First-principles data

According to HSE06, Ga4PAsSb2 [Pmm2] (+0.75% uniaxial strain along [010]) has a volume of 25.2 Å³/atom.
According to PET-OMAD-S (machine-learned potential), GeSiC [Imm2, orthorhombic] (uniaxial [100] strain of +3%) has a volume of 14.3 Å³/atom.
At the r2SCAN level, PbGe9Si2 [P3m1, trigonal] shows a volume of 23.6 Å³/atom.
According to PBEsol, Al2GeSe [I-42d] has a volume of 23.6 Å³/atom.
According to MACE-MPA-0 (machine-learned potential), Ba3OS2 [P-3m1, trigonal] has a volume of 29.5 Å³/atom.
At the LDA level, CaZn2Ga2 [Fmmm] shows a volume of 17.8 Å³/atom.
According to HSE06, TiNbWAl9 intermetallic [Fmm2, orthorhombic] has a volume of 15.3 Å³/atom.
At the PET-OMat-S (machine-learned potential) level, Hg8S3SeTe4 [P3m1, trigonal] shows a volume of 32.4 Å³/atom.
At the PBEsol level, the barium titanium tin oxide Ba2TiSnO6 [Fm-3m, cubic] shows a volume of 13.2 Å³/atom.
At the vdW-DF3-opt2 level, the tin sulfide Sn4S5 [I4/m, tetragonal] shows a volume of 24.5 Å³/atom.
According to r2SCAN+rVV10, AuPt3 intermetallic [Pmmm, orthorhombic] has a volume of 15.6 Å³/atom.
According to r2SCAN+rVV10, Ni5Al3 intermetallic [Cmmm, orthorhombic] (+1% isotropic strain within the (010) plane) has a volume of 11.4 Å³/atom.
At the r2SCAN level, BaTe [P63/mmc] (at 1.5 GPa) shows a volume of 42.5 Å³/atom. Experimentally, BaTe (Fm-3m) at ambient pressure has a volume of 42.62 Å³/atom (diffraction).
At the optB86b-vdW level, the titanium nitride Ti3N2 [R-3c, rhombohedral] shows a volume of 11.1 Å³/atom.
At the r2SCAN level, the scandium indium oxide ScInO3 [P6_3/mmc, hexagonal] shows a volume of 12.9 Å³/atom.
At the r2SCAN level, NbAu3 intermetallic [P4/nmm, tetragonal] shows a volume of 17.8 Å³/atom.
According to optB88-vdW, Nb2Ru3Al intermetallic [Cmmm, orthorhombic] has a volume of 15.3 Å³/atom.
At the r2SCAN level, manganese(II) telluride [P4_2/mnm, tetragonal] (remark: not the ground state) shows a volume of 33.9 Å³/atom. In the lab, MnTe (P63/mmc) shows a volume of 25.70 Å³/atom (300 K, diffraction).
At the rVV10 level, the lead tin bromide Pb2SnBr6 [R-3m, rhombohedral] (at 1 GPa) shows a volume of 33.7 Å³/atom.
At the PBEsol level, Al3GaC2O2 [Fmm2] (+1.6% uniaxial strain along [010]) shows a volume of 11.5 Å³/atom.
At the r2SCAN level, Al4GaP2As3 [I-4m2, tetragonal] shows a volume of 21.9 Å³/atom.
According to HSE06, the copper zinc germanide Cu6ZnGe [P-6m2, hexagonal] has a volume of 12.6 Å³/atom.
At the GFN1-xTB (tight binding) level, Al3GaSbAs3 [R3m, rhombohedral] (uniaxial [1-100] strain of -2.4%) shows a volume of 22.9 Å³/atom.
According to r2SCAN, MgCu4Tl intermetallic [F-43m, cubic] has a volume of 14.5 Å³/atom.
At the r2SCAN level, CaSnSi2O7 [C2] shows a volume of 12.0 Å³/atom.
At the LDA level, CaMg2La intermetallic [Fm-3m, cubic] shows a volume of 28.8 Å³/atom.
At the PBEsol level, Pb2GeSeTe2 [Imm2, orthorhombic] shows a volume of 29.2 Å³/atom.
According to rVV10, Zr4P2Se3S [Pm, monoclinic] has a volume of 22.5 Å³/atom.
According to MACE-MPA-0 (machine-learned potential), the calcium lead tin telluride CaPb2SnTe4 [P4/mmm, tetragonal] has a volume of 34.3 Å³/atom.
At the PBEsol level, the cadmium aluminum nitride CdAl3N [Pm-3m, cubic] shows a volume of 14.3 Å³/atom.
According to HSEsol, rock salt scandium monosulphide [Fm-3m, cubic] (uniaxial [110] strain of +1.2%) has a volume of 17.0 Å³/atom. When unstrained ScS (Fm-3m) is measured, the volume is 17.23 Å³/atom (diffraction).
At the PET-OMAD-S (machine-learned potential) level, CdK2Br3Cl [Cm, monoclinic] shows a volume of 30.6 Å³/atom.